First-principles data

r²SCAN gives Ba2RhIrO6 in C2/m a V/N of 13.8 Å³/atom. r²SCAN gives Sc2AgAl9 in P4/mmm a V/N of 16.9 Å³/atom. r2SCAN+U predicts that CsMn2PuCl8 in R-3 has a V/N of 30.3 Å³/atom. r2SCAN+U gives CuAl2(P2O7)2 in P21/c a V/N of 11.9 Å³/atom. r²SCAN gives LaCeBeN3 in P21/m a V/N of 14.5 Å³/atom. r²SCAN predicts that La3Ag4Ga2 in C2/m has a V/N of 24.3 Å³/atom. r²SCAN predicts that CaYON in P4/mmm has a V/N of 14.3 Å³/atom. r²SCAN gives Sr3RhIn3Sn2 in P-62m a V/N of 27.6 Å³/atom. r²SCAN predicts that AcRuGeN in P4/nmm has a V/N of 18.4 Å³/atom. r²SCAN gives Ti5Mo in P4/mmm a V/N of 17.1 Å³/atom. r2SCAN+rVV10 predicts that Hg(CF3SO3)2·2H2O in P-1 has a V/N of 11.7 Å³/atom. In the lab, Hg(CF3SO3)2·2H2O (P-1) shows a volume of 13.02 Å³/atom (295 K, diffraction). r²SCAN gives Zr2CoNi9 in P4/mmm a V/N of 12.1 Å³/atom.